Simulation summary

Hf3GeO8 [P-43m]; HSE06; theoretical band gap 6.10 eV
ZnNi2Mg3La3 [P-62m], (11-21)-oriented surface, without spin polarization; PBEsol; surface energy 0.96 J/m2
Ti2Th2La2TlCsO12 [Pmma]; r2SCAN; net magnetic moment 0.00 μB/atom
Ni2GaSn [Pmn21]; r2SCAN+rVV10; net magnetic moment 0.00 μB/atom
Sc2Zr2GeSi2Se [Cmcm]; r2SCAN; volume 18.6 Å³/atom
Nd5NSe4 [C2/m], (1 1 -1)-oriented surface; r2SCAN; work function 2.75 eV
Ga5Bi3O12 [Ia-3d]; r2SCAN; net magnetic moment 0.00 μB/atom
TlCaReO5 [Cmcm]; r2SCAN; shear modulus 18 GPa; Young's modulus 43 GPa
MoV4TiO9 [P321]; HSE06; net magnetic moment 0.27 μB/atom
iridium monosilicide (IrSi) [P2_1/c]; r2SCAN; net magnetic moment 0.00 μB/atom
NbErSr2O6 [C2/m]; HSE06 (remark: 4f levels left out); theoretical least direct gap 4.87 eV; theoretical band gap with spin-orbit coupling 4.78 eV
YSbBr3 [P-3]; r2SCAN+rVV10; theoretical band gap 1.47 eV
ilmenite sodium metaantimonate; r2SCAN+rVV10; volume 12.8 Å³/atom; vs measured: volume = 12.92 Å³/atom (diffraction)
Al2BiLaO6 [Cmc2_1]; r2SCAN; density-of-states mass of the electrons 1.98 mₑ; density-of-states mass of the holes 2.75 mₑ; electrons' least distance to the next band, among the states near their edge 0.00 eV; electron mass in the lightest direction 1.08 mₑ; electron mass in the heaviest direction 1.27 mₑ; distance from the electrons' edge to the other spin's 0.00 eV
Mn2TiO6 [P42/mnm]; r2SCAN; volume 9.6 Å³/atom
Ta3Sn3Ga4S20 [P1]; r2SCAN; shear modulus 12 GPa; Young's modulus 30 GPa
NbNaTe2 [P6_3/mmc], (10-14)-oriented surface; r2SCAN+rVV10; surface energy 0.65 J/m2
Ca5Sb3 [P6_3/mcm]; r2SCAN; formation energy -1.18 eV/atom
BaPb7Zr7TcO24 [R3]; r2SCAN (remark: the magnetic order is undecided); largest atomic moment 1.70 μB; magnetisation 0.06 T
AlCsGeO4 [Pma2], neutral v_O defect; r2SCAN; change of the net moment by a vacancy 0.00 μB
InCdO2 [R-3m], (01-12)-oriented surface; r2SCAN (remark: perhaps lowered by a distortion); surface energy 0.05 J/m2
chalcopyrite CuGaSe2 [I-42d], (102) surface; r2SCAN+rVV10; surface energy 0.62 J/m2
tungsten silicide (WSi2) [Cccm], (0 1 1)-oriented surface; r2SCAN; work function 5.00 eV; vs measured: WSi2 (I4/mmm): work function = 4.62 eV
Zr2Cu3NaO6 [P6_3/mcm]; r2SCAN; volume 13.8 Å³/atom
C2H6ON2 [P2_1/c]; HSE06; theoretical least direct gap 6.76 eV
Sc10K3S15 [C2/m]; r2SCAN; shear modulus 31 GPa; Young's modulus 76 GPa
Cd2GeSiAs4 [I-4], (100) surface; r2SCAN+rVV10; surface energy 0.88 J/m2
TaHfRhMg2O8 [C2]; HSE06; theoretical band gap 3.95 eV
Li4Cr2Si3O10 [C2/c]; r2SCAN+U; volume 10.9 Å³/atom
Ni5B2 [C2/c]; r2SCAN; net magnetic moment 0.00 μB/atom
MnYKO4 [Pbcm]; HSE06; theoretical band gap 1.64 eV
damiaoite (In2Pt); r2SCAN; formation energy -0.61 eV/atom